Computed values

According to r²SCAN, TaVPd₁₀ intermetallic (#12) has a density of 12.01 g cm⁻³, a mean nearest-neighbor separation of 2.713 Å, a lattice parameter a of 7.861 Å, a b of 7.862 Å, a unit-cell parameter c of 6.122 Å and a conventional-cell β of 108.7 degrees.
According to r²SCAN, CrGeS2 (R-3m) (remark: not the ground state) has a DOS within ~0.2 eV of E_F of 0.475 states/eV per atom, a Fermi velocity averaged over the Fermi surface of 3.675 10⁵ m/s, a spin polarisation near the Fermi level of 68.09 % and a largest atomic spin magnetic moment of 2.788 μ_B.
At the r2SCAN0+SOC level, Sr3BSbO3 (P63/mmc) shows a theoretical minimum direct band gap of 3.766 eV.
According to HSE06, lutetium silver gallium sulfide (LuAg₂GaS₄) (#82) has a theoretical minimum direct band gap of 2.849 eV.
At the PBEsol level, TaN (P-62m) (+1.6% biaxial strain in the (0001) plane, other dimensions held) shows a wavenumber of the lowest-lying optical phonon at the Brillouin zone centre (negative if imaginary) of 144.1 cm-1.
At the HSE06+D3(BJ) level, Nb3S2 (I4/mmm) shows a volume of 15 Å³/atom.
According to HSE06, Ba₃HfZrTiO₉ (#156) (-1% biaxial strain in the (0001) plane) has a lattice strain perpendicular to the (0001) planes of 0.670 %.
At the PBEsol level, GdSc₅TeO₁₂ (#1) shows a net magnetic moment μ of 0.4 μB per atom.
According to PBEsol+DMFT, Sc₂PdAu intermetallic (#225) has a maximum dynamically screened moment of a d shell in the paramagnetic state of 0.015 μ_B, a largest instantaneous d-shell moment m_inst of 0.731 μ_B and a quasiparticle mass enhancement of 1.004.
According to optPBE-vdW, zinc germanide (ZnGe) (#8) (remark: doubtful: it includes the strain energy of another functional's geometry) has a heat of formation of 0.2 eV atom⁻¹.
At the r²SCAN level, trigonal Li₂ZrF₆ shows a theoretical minimum direct band gap of 7.498 eV.
At the r2SCAN+D3(BJ)-ATM level, Ba₄SnGeSeS₇ (#1) (remark: doubtful: it includes the strain energy of another functional's geometry) shows an energy of mixing ΔE_mix (reference states: Ba₄Sn₂SeS₇ and Ba₄Ge₂SeS₇, both in space group P1) of 6.489 meV/atom.
At the HSE06 level, cobalt cadmium germanide (Co₂Cd₂Ge) (#164) shows a heat of formation of 0.4 eV atom⁻¹.
According to PBEsol, AgSO4 (P-1) has a theoretical E_gap of 0.0 eV.
According to PBEsol, La₂Pd₂SiAs (#187) has a heat of formation of -1.1 eV atom⁻¹.
At the r²SCAN level, MgLuScIn intermetallic (#216) shows a density of 6.347 g cm⁻³, a mean nearest-neighbor separation of 3.125 Å, a lattice parameter a of 7.216 Å and a mean bond length between the Lu site and its 8 nearest neighbours of 3.125 Å.
At the PET-MAD-S 1.6+D3(BJ) (machine-learned potential) level, Rb₂CdF₂Cl₂ (#139) shows a heat of formation of -2.4 eV atom⁻¹.
According to r²SCAN, Ti₄IrAg intermetallic (#123) (at 8 GPa) has a volumetric strain of -4.801 %.
According to HISS, lanthanum oxide (La₂O₃) (#167) has a theoretical minimum direct band gap of 6.160 eV. Measurements on La2O3 (C-form, Ia-3) find an optical gap of 5.6 eV (film, onset of strong absorption, UV absorption edge).
At the PBEsol level, HfAg2Au (I4/mmm) (on the lattice of TiAg2Au) shows a mean nearest-neighbor separation of 2.845 Å and a mean bond length between the Hf site and its 12 nearest neighbours of 2.852 Å.
According to MACE-MPA-0 (machine-learned potential), V₅NbC₂N₄ (#38) has a heat of formation of -0.5 eV atom⁻¹.
According to r²SCAN, magnesium tin telluride (MgSnTe) (#216) has a DOS within ~0.2 eV of E_F of 0.511 states/eV per atom, a Fermi velocity averaged over the Fermi surface of 5.002 10⁵ m/s, a polarization-averaged intraband plasma energy of 3.419 eV and an orientationally averaged ρλ figure of merit of 24.64 10⁻¹⁶ Ω m².
At the LDA level, HfTi₃N₄Br₄ (#6) (remark: doubtful: it includes the strain energy of another functional's geometry) shows a heat of formation of -2.0 eV atom⁻¹.
At the HISS level, Mn6InGaC2 (Fm-3m) (-2% uniaxial strain along [001]) shows a DOS within ~0.2 eV of E_F of 0.118 states/eV per atom, a spin polarisation near the Fermi level of 77.35 %, a largest atomic spin magnetic moment of 3.995 μ_B, a strain energy of 3.843 meV/atom and a uniaxial stress (tension positive) of -4.200 GPa.
At the PET-OMat-S (machine-learned potential) level, Rb3AuI4 (Cmmm) (remark: doubtful: it relaxed to a cell whose proportions differ from the given one's by over 8%) shows an arithmetic mean of the Voigt and Reuss shear moduli of 2.73 GPa, a modulus of elasticity (Hill average) of 6.89 GPa, a Poisson's ratio from the Hill-averaged bulk and shear moduli of 0.262, a longitudinal wave velocity of the polycrystalline aggregate of 1.534 km s⁻¹, a transverse elastic wave velocity in the polycrystal of 0.872 km s⁻¹ and a Θ_D (elastic) of 75.63 K.
According to PBEsol, cobalt platinum fluoride (CoPtF₆) (#148) (-1.6% biaxial strain in the (10-10) plane) has a volume of 12 Å³/atom. When unstrained CoPtF6 (R-3) is measured, the volume is 12.46 Å³/atom (diffraction).
According to WC, Y₄RuCo intermetallic (#97) has a DOS within ~0.4 eV of E_F of 1.066 states/eV per atom.
At the MS-PBEl level, Cu₂Sn intermetallic (#164) (on the lattice of Cu2Al) shows a theoretical E_gap of 0.0 eV.
According to PBEsol, SrH4O2BrCl (Cm) has a wavenumber of the lowest-lying optical phonon at the Brillouin zone centre (negative if imaginary) of 30.95 cm-1.
At the PBEsol level, nickel niobium phosphide (NiNbP₂) (#194) shows an elastic stiffness c33 of 386.0 GPa, an elastic stiffness c44 of 148.0 GPa, a Poisson's ratio from the Hill-averaged bulk and shear moduli of 0.265, a longitudinal wave velocity of the polycrystalline aggregate of 7.304 km s⁻¹, a transverse elastic wave velocity in the polycrystal of 4.131 km s⁻¹ and a Θ_D (elastic) of 571.5 K.
At the HSE06 level, Ag₂GaBO₄ (#82) (+1.5% biaxial strain in the (001) plane) shows a lattice parameter a of 4.968 Å, a unit-cell parameter c of 7.368 Å, a density of 6.580 g cm⁻³, a mean nearest-neighbor separation of 1.768 Å, a min. Ag–1NN distance of 2.370 Å and a largest Ag–ligand distance in the first coordination shell of 2.485 Å.
At the r²SCAN level, Ra2SrCaBr8 (C2/m) (+3% uniaxial strain along [010]) shows a lattice parameter a of 17.37 Å, a b of 5.582 Å, a unit-cell parameter c of 9.218 Å, a density of 4.587 g cm⁻³, a mean nearest-neighbor separation of 3.144 Å and a min. Sr–1NN distance of 3.115 Å.